Calculations on Li2MgHgN2 (R3m) with PET-OMat-S (machine-learned potential) (remark: without LO-TO splitting) yield a highest phonon wavenumber at q = 0 (without LO–TO splitting) of 518 cm^-1. With r2SCAN meta-GGA, we obtain for EuNi4Sb2 (P42/mnm) a formation enthalpy of -0.34 eV atom⁻¹. With rVV10, we obtain for C₁₁H₂₀N₂O₃ (P1, triclinic) (pressure: 2 GPa) (remark: doubtful: the cell isn't fully relaxed) a theoretical lowest direct band-gap energy E_dir of 4.671 eV. With AM05, we obtain for Cd4MgS5 (I-4m2) a theoretical band gap of 1.40 eV. Calculations on MnRu₃Ga₄ (P4/mmm, tetragonal) (in the MnFe₃Ga₄ lattice) with PET-OMat-S (machine-learned potential) yield an elastic stiffness constant C44 of 137.4 GPa, a Poisson's ratio (Voigt–Reuss–Hill average) of 0.334, a longitudinal wave velocity of the polycrystalline aggregate of 6.247 km/s, an aggregate shear-wave velocity V_S of 3.117 km/s and a Debye temperature from elastic constants of 449.5 K. Calculations on NaGaGeSe₄ (I4̄, tetragonal) (in the AgGaGeSe₄ lattice) with HSE06 hybrid DFT yield a theoretical lowest direct band-gap energy E_dir of 2.957 eV. Calculations on Co₂N (P4₂/mnm, tetragonal) with RPA@r²SCAN yield a formation enthalpy of 0.22 eV atom⁻¹. Calculations on TaWIr₆ (P6̄m2, hexagonal) (under biaxial strain of -2% in the (0001) plane) with r2SCAN meta-GGA yield a D(E) averaged from about 0.2 eV below to about 0.2 eV above E_F of 0.452 states/eV per atom, a strain-induced change in total energy of 29.01 meV/atom and an average in-plane stress (tensile positive) of -16.25 GPa. Calculations on AgAu₂InSb₂ (P4̄m2, tetragonal) with WC yield a formation enthalpy of 0.02 eV atom⁻¹. With WC, we obtain for Mn2TiS4 (Cm) a magnetization M of 1.27 μB per atom. With rSCAN, we obtain for Ca₂AuO₂Cl (R3̄m, rhombohedral) a formation enthalpy of -2.37 eV atom⁻¹. With DFT (PBEsol), we obtain for HgZn₆S₇ (R3m, rhombohedral) a formation enthalpy of -0.71 eV atom⁻¹. With r2SCAN meta-GGA, we obtain for BaW₇O₉ (P4/mmm, tetragonal) (in the BaNb₇O₉ lattice) a theoretical band gap of 0.00 eV. Calculations on CdSiF₆ (R3̄, rhombohedral) with MS2 yield a formation enthalpy of -2.77 eV atom⁻¹. Calculations on Rb₂Ge₂Se₅ (P2₁/c, monoclinic) with r2SCAN meta-GGA (remark: doubtful) yield a m_h* (harmonic average over directions) of 7.131 mₑ. With r2SCAN meta-GGA, we obtain for Ba₃AsClBr₂ (P4/mmm, tetragonal) a theoretical band gap of 1.18 eV. Calculations on CrZr2NbN4 (I-4m2) (spins alternating (110) planes) with HSE06 hybrid DFT yield a maximum atom-resolved spin moment of 2.989 μ_B. With PBEsol+SOC, we obtain for Ru₂CoAl (P4/mmm, tetragonal) a D(E) averaged from about 0.2 eV below to about 0.2 eV above E_F of 1.353 states/eV per atom, a maximum atom-resolved spin moment of 1.415 μ_B and a max. abs. orbital moment on a single atom of 0.119 μ_B. With TASK, we obtain for YLuH2O2S2 (Pm) (+2.4% biaxial strain in the (001) plane) a strong-absorption onset (α = 10 μm⁻¹) of 4.953 eV, a reflectance (589 nm) of 11.89 %, an index of refraction at 589 nm of 2.052, a 589 nm extinction coefficient of 0.000 and a 193 nm extinction coefficient of 1.023. Calculations on ZrSn3S7Te (P3m1) with r²SCAN+rVV10 yield a formation enthalpy of -0.81 eV atom⁻¹. Calculations on LaNa3Se3 (R-3) with vdW-DF-C09 yield a CBM effective mass of 0.34 mₑ. With DFT (PBEsol), we obtain for Cu₂Al₅ (R3̄m, rhombohedral) (under biaxial strain of +1.6% in the (0001) plane) a D(E) averaged from about 0.2 eV below to about 0.2 eV above E_F of 0.358 states/eV per atom, a strain-induced change in total energy of 3.815 meV/atom and an average in-plane stress (tensile positive) of 2.557 GPa. Calculations on TaMo₃SSe₇ (Pm, monoclinic) with r²SCAN-L (remark: doubtful: it includes the strain energy of another functional's geometry) yield a formation enthalpy of -0.77 eV atom⁻¹. With SCAN, we obtain for In3PAsSb (Pm) (remark: doubtful) a 589 nm extinction coefficient of 1.317. With optB88-vdW, we obtain for WMo₃S₆Se₂ (Imm2, orthorhombic) (pressure: 1 GPa) a CBM effective mass of 0.65 mₑ. Calculations on ScPdNiGa (F4̄3m, cubic) with r2SCAN meta-GGA yield an elastic stiffness constant C44 of 53.96 GPa, a Poisson's ratio (Voigt–Reuss–Hill average) of 0.382, a longitudinal wave velocity of the polycrystalline aggregate of 4.961 km/s, an aggregate shear-wave velocity V_S of 2.170 km/s and a Debye temperature from elastic constants of 297.2 K. In the lab, unstrained Al6C3N2 (R-3m) shows a volume of 11.08 Å³/atom (diffraction). Calculations on Al₆C₃N₂ (R3̄m, rhombohedral) ([11̄00] axis strained uniaxially by +0.5%) with DFT (PBEsol) yield an average volume per atom of 11.2 Å³/atom. With PET-OMat-S (machine-learned potential), we obtain for CGe₁₁Si₂ (R3m, rhombohedral) (remark: without LO-TO splitting) a highest phonon wavenumber at q = 0 (without LO–TO splitting) of 595 cm^-1. With WC, we obtain for Sr6Ga2O (Fm-3m) a formation enthalpy of -0.71 eV atom⁻¹. With rev-vdW-DF2, we obtain for SnPt₂SSe₅ (P3m1, trigonal) (under biaxial strain of +3% in the (0001) plane) a D(E) averaged from about 0.2 eV below to about 0.2 eV above E_F of 0.216 states/eV per atom, a strain-induced change in total energy of 16.58 meV/atom and an average in-plane stress (tensile positive) of 3.987 GPa. Calculations on AgCuAu₃Sn₃ (P3m1, trigonal) (under biaxial strain of +1.5% in the (101̄0) plane) with r2SCAN meta-GGA yield a lattice parameter c of 11.12 angstrom, a mass density of 10.88 g cm⁻³, a mean nearest-neighbour distance of 2.734 angstrom, a shortest bond length from Ag to its first coordination sphere of 2.805 angstrom, a longest Ag bond length in the first coordination shell of 2.823 angstrom and a strain component in the direction normal to (101̄0) of -2.341 %. As measured, Pb4Fe3O8Cl (P4/mmm) has an ordered moment of 3.94 μB (for Fe, at 10 K, by neutron diffraction, on a powder). With WC, we obtain for Pb₄Fe₃O₈Cl (P4/mmm, tetragonal) (pressure: 3 GPa) a D(E) averaged from about 0.4 eV below to about 0.4 eV above E_F of 0.388 states/eV per atom, a spin polarization ratio near the Fermi energy of -46.14 % and a maximum atom-resolved spin moment of 3.758 μ_B.